Task: estimate the r²SCAN result for Ca₄AgGeN₂ (Amm2, orthorhombic).
Answer: volume 20 Å³ per atom

Q: What does rev-vdW-DF2 give for CdI2-type HfSe₂?
A: The volume is 25 Å³ per atom.

Task: estimate the MACE-MPA-0 (machine-learned potential) result for Zr₈Ru₃Zn (P4/mmm, tetragonal).
Answer: bulk modulus 142 GPa

Q: What does r²SCAN give for MgNi₂ (Fd-3m, cubic)?
A: The lattice constant a is 6.737 Å, the density is 6.156 g/cm³ and the mean distance to the nearest neighbour is 2.519 Å.

Q: What does HSE give for MgZrAg (P4/nmm, tetragonal)?
A: The bulk modulus is 69 GPa.

Task: estimate the r²SCAN result for Tl2SnBr6 (Fm-3m).
Answer: density 5.696 g/cm³, mean distance to the nearest neighbour 2.862 Å, lattice constant a 10.55 Å and mean distance from the Br site to its first shell of neighbours 2.614 Å

Task: estimate the r²SCAN result for PuNi₅ (P6/mmm, hexagonal) (remark: doubtful).
Answer: volume 13 Å³ per atom
When PuNi5 (P6/mmm) is measured, the volume is 13.62 Å³/atom (diffraction).

Q: What does r²SCAN give for BaCaZn₂Sn₂ (Imm2, orthorhombic) (at 4 GPa)?
A: The volume is 26 Å³ per atom.